Within optB86b-vdW, rock-salt chromium mononitride (remark: not the ground state) is found to have an atomic volume of 8.7 A^3/atom. As measured, CrN (Fm-3m) has a volume of 8.92 Å³/atom (diffraction).
Within PBEsol, NbCrS4 [Cmmm, No. 65] is found to have an atomic volume of 18.3 A^3/atom.
Y2GeSiO7 [Cm] was studied in PBE, where its shortest Ge nearest-neighbour distance equals 1.754 angstrom and its maximum first-shell bond length around germanium equals 1.766 angstrom.
ordered Hf0.25Zr0.25Ti0.5O2 [C222, No. 21] ((001) in-plane biaxial strain of +0.75%) was studied in PBEsol, where its lattice parameter a equals 5.532 angstrom, its lattice parameter b equals 10.16 angstrom, its c-axis length equals 5.442 angstrom, its density equals 5.357 g/cm^3, its ⟨d_NN⟩ equals 1.983 angstrom and its shortest Ti nearest-neighbour distance equals 1.974 angstrom.
AlScMgO4 [Aem2, No. 39] (at 6 GPa) was studied in PBE0, where its theoretical energy gap equals 5.88 eV.
ordered Hf0.5Ti0.5GeSi [C2, No. 5] ((001) in-plane biaxial strain of -1.2%) was studied in MACE-MPA-0 (machine-learned potential), where its E(ε) − E(0) equals 4.195 meV/atom and its mean in-plane stress σ_∥ (positive = tensile) equals -3.597 GPa.
Within PET-OMAD-S (machine-learned potential), Sn2InCu3Ag2 [Pm, No. 6] ((100) in-plane biaxial strain of +1%) is found to have an E(ε) − E(0) of 0.994 meV/atom and a mean in-plane stress σ_∥ (positive = tensile) of 0.818 GPa.
Within LDA, C14 Laves phase Fe2Nb ((0001) in-plane biaxial strain of -3%) (remark: doubtful) is found to have a DOS near E_F (about ±0.4 eV) of 1.280 states/eV per atom, a spin polarization ratio near the Fermi energy of 5.36 % and a maximum atom-resolved spin moment of 0.571 Bohr magnetons.
Pb3ZrTi2O9 [Cmmm] (at 2 GPa) was studied in PBEsol, where its orientationally averaged effective hole mass (harmonic average) equals 0.450 m_e.
Within PBE, NiPdCo5 [Cm, No. 8] is found to have a DOS near E_F (about ±0.2 eV) of 1.129 states/eV per atom, a spin polarization ratio near the Fermi energy of -73.75 % and a maximum atom-resolved spin moment of 1.780 Bohr magnetons.
Within r2SCAN, omega-phase titanium ((10-10) in-plane biaxial strain of +3%) is found to have a DOS near E_F (about ±0.2 eV) of 0.859 states/eV per atom, an E(ε) − E(0) of 22.64 meV/atom and a mean in-plane stress σ_∥ (positive = tensile) of 6.753 GPa.
tetragonal Ruddlesden-Popper Hf2Sr3O7 ((001) in-plane biaxial strain of -1.6%) was studied in MACE-MPA-0+D3(BJ) (machine-learned potential), where its E(ε) − E(0) equals 7.748 meV/atom and its mean in-plane stress σ_∥ (positive = tensile) equals -5.475 GPa.
Within PBE, PbCO3 (lead carbonate) [Pnma, No. 62] is found to have an orientationally averaged effective hole mass (harmonic average) of 1.050 m_e.
Within PBE0@PBE, wurtzite MgTe [P63mc] (-1.2% biaxial strain in the (0001) plane) is found to have a theoretical lowest direct bandgap of 3.984 eV. In the lab, unstrained MgTe (β, wurtzite, P63mc) shows a band gap of 3.49 eV (direct).
Within PBE, ordered Ag2Se0.25S0.75 [Pm-3m, No. 221] (remark: without LO-TO splitting) is found to have a top zone-centre optical mode of 211 cm^-1.
SnSi5 [I-4m2, No. 119] was studied in PBE, where its lowest Γ-point phonon frequency excluding acoustic modes (imaginary reported as negative) equals 84.67 cm^-1.